First-principles data

We ran PET-MAD-S 1.6 (machine-learned potential) on W$_{3}$Ti$_{2}$N$_{5}$ in P-6m2 and found that its volume is 9.9 Å³ per atom. We ran MS-PBEl on SnSc$_{2}$C in R-3m and found that its volume is 18.5 Å³ per atom. We ran DFT-PBEsol on Al$_{3}$ZnBa in I4mm and found that its volume is 22.0 Å³ per atom. We ran GFN1-xTB (tight binding) on Ge6SiC in R3m and found that its volume is 21.1 Å³ per atom. When PbNi$_{2}$O$_{4}$ in Fd-3m is calculated with hybrid DFT (HSE06), the volume is 11.7 Å³ per atom. When Mo$_{3}$Nb$_{2}$ in R-3m (pressure: 4 GPa) is calculated with TM, the volume is 16.1 Å³ per atom. When cubic antiperovskite Ca3GeO in Pm-3m (+1.5% uniaxial strain along [001]) is calculated with PET-OMat-S (machine-learned potential), the volume is 21.5 Å³ per atom. Experiment gives unstrained Ca3GeO (Pm-3m) a volume of 21.14 Å³/atom (diffraction). We ran DFT (r2SCAN) on Pb3Sn3SeS5 in Cm (-1.5% biaxial strain in the (100) plane) and found that its volume is 26.9 Å³ per atom.